DFT results

Nb3MoS2Se6 in #156 / GFN1-xTB (tight binding) (remark: doubtful: it relaxed to a cell whose proportions differ from the given one's by over 8%) / minimum optical phonon frequency ω_min at the Γ point (imaginary modes negative) -34.29 cm⁻¹
PtSe2, free-standing 2D crystal, biaxial in-plane strain ε = +1.2% / DFT-PBE / electron affinity 4.4 eV
MgPb2Se2Te in #44, +1.5% equibiaxial strain in (010) / DFT-PBEsol / cell volume per atom 28 Å3/atom
LiVO2 in #166, -3% [0001] uniaxial strain, lateral dimensions fixed / DFT-PBEsol / near-Fermi-level density of states (DOS, window half-width ≈ 0.2 eV) 0.508 states/eV per atom / average Fermi velocity 2.894 10⁵ m/s / elastic strain energy 7.142 meV atom⁻¹ / σ (uniaxial, tension positive) -8.917 GPa
L12 Au3Cu, +1.5% equibiaxial strain in (001) / DFT-PBE (remark: without LO-TO splitting) / top zone-centre optical mode 151 cm⁻¹
Sc2F3Cl3 in P-6m2 / r2SCAN+rVV10 / electron effective mass m* 1.53 mₑ
Ba2VCrO6 in #123 / LDA+U / magnetic moment per atom 0.3 μB/atom
Sc2BiSbSe4Te2, free-standing 2D crystal, biaxial in-plane strain ε = +2% / WC / electron effective mass m* 0.17 mₑ
eitelite Na2MgC2O6 / DFT (r2SCAN) / electron effective mass m* 1.19 mₑ
Ti3Ag in #221 / EAM (force field) / cell volume per atom 18 Å3/atom; vs experiment: Ti3Ag (P4/mmm): volume 17.31 Å³/atom (diffraction)
cubic perovskite NaTaO3, +3% equibiaxial strain in (001) / DFT (r2SCAN) (remark: doubtful) / direction-averaged hole mass m_h (harmonic mean) 1.671 mₑ
MgCoO2 in Cm / DFT (r2SCAN) / largest local magnetic moment (spin contribution) 2.557 μB
HgCuAs in #129 / DFT (r2SCAN) / calculated energy band gap 0.0 eV
RbVCrO6 in #74 / DFT (r2SCAN) (remark: doubtful: it includes the strain energy of another functional's geometry) / formation enthalpy -2.0 eV per atom
Sr3FeMoO7 in #107 / DFT-PBE (remark: doubtful) / density 5.411 g/cm³ / mean nearest-neighbour (NN) spacing 2.111 Å / unit-cell parameter a 3.919 Å / c 21.05 Å / mean Mo-site bond distance (CN = 6) 1.963 Å
FeCo2Pt in #8, +1.5% [001] uniaxial strain, lateral dimensions fixed / DFT-PBE / near-Fermi-level density of states (DOS, window half-width ≈ 0.4 eV) 1.106 states/eV per atom / spin polarization near E_F -59.43 % / largest local magnetic moment (spin contribution) 2.836 μB / elastic strain energy 2.940 meV atom⁻¹ / σ (uniaxial, tension positive) 5.118 GPa